Computed values

DFT (r2SCAN) predicts that ordered Fe3Ge0.5Si0.5 (P4/mmm, #123) has a net spin moment of 1.78 μ_B/atom.
DFT (r2SCAN) gives La2CoCuGa (P2_1/m, #11) a net spin moment of 0.00 μ_B/atom.
DFT (r2SCAN) gives Ti6WCo5 (Immm, #71) a net spin moment of 0.26 μ_B/atom.
DFT (r2SCAN) predicts that ZrVW (Imma, #74) has a net spin moment of 0.00 μ_B/atom.
DFT (r2SCAN) gives Mg6GaO8 (Fm-3m, #225) a net spin moment of 0.07 μ_B/atom.
r²SCAN+rVV10 predicts that Rb3CeSc2Te6 (C2/m, #12) has a net spin moment of 0.08 μ_B/atom.
DFT (r2SCAN) predicts that LaPuZn2Sb2O2 (P4mm, #99) has a net spin moment of 0.00 μ_B/atom.
r²SCAN+rVV10 predicts that Bi2CrSe4 (C2/m, #12) has a net spin moment of 0.57 μ_B/atom.
DFT (r2SCAN) predicts that CeFeGe3 (I4mm, #107) has a net spin moment of 0.02 μ_B/atom.
r²SCAN+U predicts that Cs3VF6 (R-3m, #166) has a net spin moment of 0.20 μ_B/atom.
DFT (r2SCAN) predicts that MnNi15Zn4 (P4/mmm, #123) has a net spin moment of 0.53 μ_B/atom.
DFT (r2SCAN) predicts that ordered Zr0.75Ti0.25Co2 (R3m, #160) has a net spin moment of 0.67 μ_B/atom.
r²SCAN+U gives Na3PuCl8 (P2, #3) a net spin moment of 0.00 μ_B/atom.
DFT (r2SCAN) gives Gd2Cu2O2TeS (P4mm, #99) a net spin moment of 0.00 μ_B/atom.
r²SCAN+rVV10 gives C6H8MnO4 (C2/c, #15) a net spin moment of 0.00 μ_B/atom.
DFT (r2SCAN) predicts that Sc6In5Al (Cmmm) has a net spin moment of 0.00 μ_B/atom.
DFT (r2SCAN) gives La2FeIr4P3 (P-4m2) a net spin moment of 0.00 μ_B/atom.
DFT (r2SCAN) predicts that CoNi2 (Immm, #71) has a net spin moment of 1.09 μ_B/atom.
DFT (r2SCAN) gives MgMnPdAu (F-43m) a net spin moment of 0.00 μ_B/atom.
DFT (r2SCAN) gives Fe7GaN2 (Fm-3m, #225) a net spin moment of 1.75 μ_B/atom.
DFT (r2SCAN) predicts that Ca3Ni6PdPt2 (R-3m) has a net spin moment of 0.25 μ_B/atom.
r²SCAN+rVV10 predicts that Cs2YPaS4 (P2/m, #10) has a net spin moment of 0.00 μ_B/atom.
DFT (r2SCAN) predicts that Gd2O2Te (I4/mmm, #139) has a net spin moment of 0.00 μ_B/atom.
DFT (r2SCAN) gives MnCo (R-3m) a net spin moment of 0.00 μ_B/atom.
DFT (r2SCAN) gives Ti4CrC5 (R-3m) a net spin moment of 0.00 μ_B/atom.
DFT (r2SCAN) predicts that Ni6RhGe (C2/m, #12) has a net spin moment of 0.46 μ_B/atom.
DFT (r2SCAN) gives KCuF5 (Imma) a net spin moment of 0.00 μ_B/atom.
DFT (r2SCAN) predicts that Co4Pd3 (I4/mmm, #139) has a net spin moment of 1.24 μ_B/atom.
DFT (r2SCAN) predicts that Ba3EuNb2O9 (P-3m1, #164) has a net spin moment of 0.47 μ_B/atom.
DFT (r2SCAN) predicts that Ti2NbGa (P4/mmm, #123) has a net spin moment of 0.00 μ_B/atom.
r²SCAN+rVV10 predicts that C18H12CuN2O2 (P21/c) has a net spin moment of 0.03 μ_B/atom.
DFT (r2SCAN) predicts that Fe3Si (P4/mmm, #123) has a net spin moment of 1.78 μ_B/atom. Measurements on Fe3Si (Fm-3m) find a saturation moment per atom of 1.2 μB (saturation magnetization).